Calculations on rhombohedral Pb2TmSbO6 (R-3) with r2SCAN meta-GGA (remark: 4f levels left out) yield a dE_g/dP of 3.4 meV/GPa, a calculated V(dE_g/dV) of -0.46 eV, a calculated derivative of the smallest direct gap with respect to ln V of -0.46 eV and a B of 136 GPa.
Calculations on triclinic SrCaAs2O7 (P-1) with r2SCAN meta-GGA yield a dE_g/dP of 45.3 meV/GPa, a calculated V(dE_g/dV) of -2.94 eV, a calculated derivative of the smallest direct gap with respect to ln V of -2.89 eV and a B of 64.9 GPa.
With r2SCAN meta-GGA, we obtain for tetragonal CeCdAsO (P4/nmm) a dE_g/dP of -54.1 meV/GPa, a calculated V(dE_g/dV) of 3.56 eV, a calculated derivative of the smallest direct gap with respect to ln V of 3.22 eV, a logarithmic volume derivative of the magnetic moment of 0.19 and a B of 65.8 GPa.
Calculations on Na2W2O7 (Cmc21) with r2SCAN meta-GGA yield a dE_g/dP of -9.3 meV/GPa, a calculated V(dE_g/dV) of 0.69 eV, a calculated derivative of the smallest direct gap with respect to ln V of 0.05 eV and a B of 74.5 GPa.
With r2SCAN meta-GGA, we obtain for Li8N2Te (I41md) a dE_g/dP of 5.3 meV/GPa, a calculated V(dE_g/dV) of -0.26 eV and a B of 50.1 GPa.
With r²SCAN+U, we obtain for tavorite-type vanadium fluorophosphate a dE_g/dP of -0.8 meV/GPa, a calculated V(dE_g/dV) of 0.05 eV, a calculated derivative of the smallest direct gap with respect to ln V of 0.17 eV, a logarithmic volume derivative of the magnetic moment of 0.19 and a B of 59.2 GPa.
Calculations on thiospinel ZnCo2S4 with r2SCAN meta-GGA yield a dE_g/dP of -9.0 meV/GPa, a calculated V(dE_g/dV) of 1.05 eV and a B of 117 GPa.
With r2SCAN meta-GGA, we obtain for RbNbB2O6 (Pmn21) a dE_g/dP of -17.9 meV/GPa, a calculated V(dE_g/dV) of 0.84 eV, a calculated derivative of the smallest direct gap with respect to ln V of 0.45 eV and a B of 47.1 GPa.
With r2SCAN meta-GGA, we obtain for GdLuO3 (Pnma) a dE_g/dP of 4.9 meV/GPa, a calculated V(dE_g/dV) of -0.76 eV, a logarithmic volume derivative of the magnetic moment of 0.02 and a B of 157 GPa.
With r2SCAN meta-GGA, we obtain for monoclinic Ba4Cu2O7 (P2_1/c) a dE_g/dP of 7.9 meV/GPa, a calculated V(dE_g/dV) of -0.70 eV, a calculated derivative of the smallest direct gap with respect to ln V of -1.04 eV and a B of 88.8 GPa.
With r²SCAN+U, we obtain for rhombohedral nickel trifluoride (R-3) a dE_g/dP of 19.8 meV/GPa, a calculated V(dE_g/dV) of -1.06 eV, a calculated derivative of the smallest direct gap with respect to ln V of 0.17 eV, a logarithmic volume derivative of the magnetic moment of 0.21 and a B of 53.5 GPa.
Calculations on triclinic C6H12MgO14P2 (P-1) with r²SCAN+rVV10 yield a dE_g/dP of -118 meV/GPa, a calculated V(dE_g/dV) of 2.87 eV, a calculated derivative of the smallest direct gap with respect to ln V of 2.79 eV and a B of 24.4 GPa.
With r²SCAN+rVV10, we obtain for orthorhombic caesium sulfide (Pnma) a dE_g/dP of 215 meV/GPa, a calculated V(dE_g/dV) of -3.53 eV, a calculated derivative of the smallest direct gap with respect to ln V of -4.25 eV and a B of 16.4 GPa. When it is measured, the bulk modulus is 6.7 GPa.
Calculations on tetragonal Rb2TiIBr5 (I4mm) with r²SCAN+rVV10 yield a dE_g/dP of -75.9 meV/GPa, a calculated V(dE_g/dV) of 1.24 eV, a calculated derivative of the smallest direct gap with respect to ln V of 1.26 eV and a B of 16.3 GPa.
Calculations on monoclinic aluminum niobate (C2/m) with r2SCAN meta-GGA yield a dE_g/dP of 5.3 meV/GPa, a calculated V(dE_g/dV) of -1.02 eV, a calculated derivative of the smallest direct gap with respect to ln V of -1.79 eV and a B of 193 GPa.
With r2SCAN meta-GGA, we obtain for trigonal Mg2ZnO3 (P-3m1) a dE_g/dP of 41.9 meV/GPa, a calculated V(dE_g/dV) of -7.33 eV, a calculated derivative of the smallest direct gap with respect to ln V of -7.39 eV and a B of 175 GPa.
Calculations on orthorhombic Li2CrO4·2H2O (P2_12_12_1) with r2SCAN meta-GGA yield a dE_g/dP of 8.4 meV/GPa, a calculated V(dE_g/dV) of -0.32 eV, a calculated derivative of the smallest direct gap with respect to ln V of -0.32 eV and a B of 37.7 GPa.
Calculations on α-ZnP2 (P43212) with r2SCAN meta-GGA yield a dE_g/dP of -18.1 meV/GPa, a calculated V(dE_g/dV) of 1.40 eV, a calculated derivative of the smallest direct gap with respect to ln V of 1.09 eV and a B of 77.4 GPa. When ZnP2 (P43212) is measured, the bulk modulus is 62.91 GPa (listed as experimental).
With r2SCAN meta-GGA, we obtain for rhombohedral Ca2LaNbO6 (R3) a dE_g/dP of 7.2 meV/GPa, a calculated V(dE_g/dV) of -0.86 eV, a calculated derivative of the smallest direct gap with respect to ln V of -1.29 eV and a B of 119 GPa.
Calculations on SrGeIrO6 (P-31c) with r2SCAN meta-GGA yield a dE_g/dP of -4.4 meV/GPa, a calculated V(dE_g/dV) of 0.45 eV, a calculated derivative of the smallest direct gap with respect to ln V of 0.11 eV, a logarithmic volume derivative of the magnetic moment of 0.05 and a B of 103 GPa.
With r2SCAN meta-GGA, we obtain for triclinic PtRhF6 (P-1) a dE_g/dP of 0.6 meV/GPa, a calculated V(dE_g/dV) of -0.03 eV, a calculated derivative of the smallest direct gap with respect to ln V of -0.66 eV, a logarithmic volume derivative of the magnetic moment of 0.27 and a B of 55.4 GPa.
Calculations on cubic Ag3TaSe4 (P-43m) with r²SCAN+rVV10 yield a dE_g/dP of 45.4 meV/GPa, a calculated V(dE_g/dV) of -1.07 eV, a calculated derivative of the smallest direct gap with respect to ln V of 0.36 eV and a B of 23.6 GPa.
Calculations on monoclinic Cu2O(SeO4) (C2/c) with r2SCAN meta-GGA yield a dE_g/dP of -59.5 meV/GPa, a calculated V(dE_g/dV) of 4.08 eV, a calculated derivative of the smallest direct gap with respect to ln V of 0.07 eV, a logarithmic volume derivative of the magnetic moment of 0.27 and a B of 68.6 GPa.
With r²SCAN+rVV10, we obtain for monoclinic Cs2Sc2PaSe6 (C2/m) a dE_g/dP of -79.5 meV/GPa, a calculated V(dE_g/dV) of 2.73 eV, a calculated derivative of the smallest direct gap with respect to ln V of 2.50 eV, a logarithmic volume derivative of the magnetic moment of 0.18 and a B of 34.3 GPa.